DFT results

thortveitite-type Sc₂Ge₂O₇ was studied in r2SCAN+rVV10, where its bulk modulus equals 156 GPa.
As measured, Li2MoO4 (R-3) has a density of 3.03 g/cm³ (single crystal). spinel-type Li₂MoO₄ was studied in GGA-PBEsol, where its density equals 3.90 g/cm³ and its energy above competing phases equals 15 meV/atom.
As measured, BaCu (P63/mmc) has a work function of 2.5 eV. the (0001) BaCu surface [P6₃/mmc] was studied in r2SCAN+rVV10, where its work function equals 2.59 eV.
Within r²SCAN, ZnBe₂O₃ [I-4m2] is found to have a bulk modulus of 195 GPa.
NiO₂ [Pnnm] was studied in HSE, where its calculated band gap equals 0.58 eV.
Be₃SiAs₂Se₂ [P-4m2] was studied in r²SCAN, where its shear modulus equals 60 GPa and its Young's modulus equals 145 GPa.
As measured, ZrSiO4 (phase not stated) has a formation enthalpy of -3.5125 eV/atom (298 K). scheelite-type ZrSiO₄ was studied in r²SCAN, where its energy of formation equals -3.35 eV/atom.
Experimentally, TaC (Fm-3m) has a work function of 4.38 eV. the (10-18) TaC surface [P6₃/mmc] was studied in r²SCAN, where its work function equals 4.28 eV.
Within r²SCAN, Sc₆AsSe₅ [C2/m] is found to have an energy of formation of -1.80 eV/atom.
Within r2SCAN with the gap of HSE06, with independent particles, Pt₂ThS₄ [I4₁/a] is found to have a film's extinction coefficient k at 248 nm of 1.46 and a film's refractive index n at 248 nm of 2.82.
MgGeN₂ [P4₁2₁2] was studied in HSE, where its lattice thermal conductivity in its best direction at 300 K by the Boltzmann equation in HSE06 equals 55.28 W/(m K).
MgScAlTiO₆ [R3] was studied in r²SCAN, where its volume equals 10.1 Å³/atom.
BaPt [Fm-3m] was studied in HSE (remark: without LO-TO splitting), where its top optical phonon equals 69 cm-1.
Within r2SCAN+rVV10, the (10-11) surface of W(TeO3)3 [P63] is found to have a surface energy of 0.55 J/m2.
Within r²SCAN, the (3 1 1) CoAl₅Te₃O₁₈ surface [C2/m] (treated as non-magnetic) is found to have a surface energy of 1.57 J/m2.
Within r²SCAN, the (3 0 -4) Pt₅SbSe₃ surface [Pc] is found to have a surface energy of 0.93 J/m2.
Within r2SCAN+rVV10, Be₄AlSbTe₄ [R3m] is found to have a shear modulus of 38 GPa and a Young's modulus of 95 GPa.
Within r²SCAN, Li₂BeNb₄O₈ [R-3m] is found to have an electronic permittivity by r2SCAN of 8.43.
Within r2SCAN's bands fitted to HSE06's (with spin-orbit coupling), BiGeTe3 [P-31m] (temperature: 900, bands: hse06, carriers: holes, doping: 19) is found to have a band gap of the bands used, in HSE06 with spin-orbit coupling of 0.07 eV.
Ra₄ZrTi₂SnO₁₂ [P6₃mc] was studied in G₀W₀@r2SCAN (with r2SCAN's spin-orbit coupling added), where its calculated least direct gap by G0W0 with spin-orbit coupling equals 4.68 eV and its calculated excess of the least direct gap over the band gap by G0W0 with spin-orbit coupling equals 0.00 eV.
RbCrV3O8 [Cm] was studied in r2SCAN+U, where its bulk modulus equals 158 GPa.
Within r2SCAN+U, Ca₂CrNbO₆ [P2₁/c] is found to have a mean linear thermal expansion at 300 K in the full quasi-harmonic approximation by r2SCAN+U of 8.3 10⁻⁶/K and a share of the positive part of the expansion at 300 K that modes with a negative Grüneisen parameter cancel, by r2SCAN+U of 0.00 %.
Co₉SnGe₈ [P-6m2] was studied in r²SCAN, where its density equals 8.25 g/cm³, its energy above competing phases equals 28 meV/atom, its cohesive energy equals 4.33 eV/atom and its states at Fermi level equals 0.31 per eV per atom.
Within HSE, SrTa₂N₄ [P2₁] is found to have an energy of formation of -1.18 eV/atom.
Within r²SCAN, Sc₃Zr₄Tc₁₆Zn [P3m1] is found to have a density of 8.84 g/cm³, a cohesive energy of 5.97 eV/atom and a states at Fermi level of 1.017 per eV per atom.
BTe [P6₃/mmc] was studied in HSE06+D3, where its energy of formation equals 0.16 eV/atom.
the (2 1 3) TaVIr₂Ge₂ surface [I-42d] was studied in r²SCAN (remark: may be polar), where its surface energy equals 2.35 J/m2.
Within r²SCAN, Ba16Ga8TaNb7O48 [Fm-3m] is found to have a calculated band gap of 3.76 eV.
Mg₂SeS [R-3m] was studied in r2SCAN+rVV10, where its density equals 3.51 g/cm³, its energy above competing phases equals 13 meV/atom and its cohesive energy equals 3.93 eV/atom.
LuSc₂Se₆ [P-3m1] was studied in r2SCAN+rVV10, where its calculated band gap equals 0.00 eV.
Within r²SCAN, Mg₆GeN₂Se [Fm-3m] is found to have a bulk modulus of 90 GPa.
MoO₂F [P4/mmm] was studied in G₀W₀@r2SCAN, where its narrowing of the bands at the Fermi level by G0W0 from r2SCAN equals 5 %, its occupied bandwidth by G0W0 from r2SCAN equals 10.14 eV and its quasiparticle weight Z at the Fermi level by G0W0 from r2SCAN equals 0.62.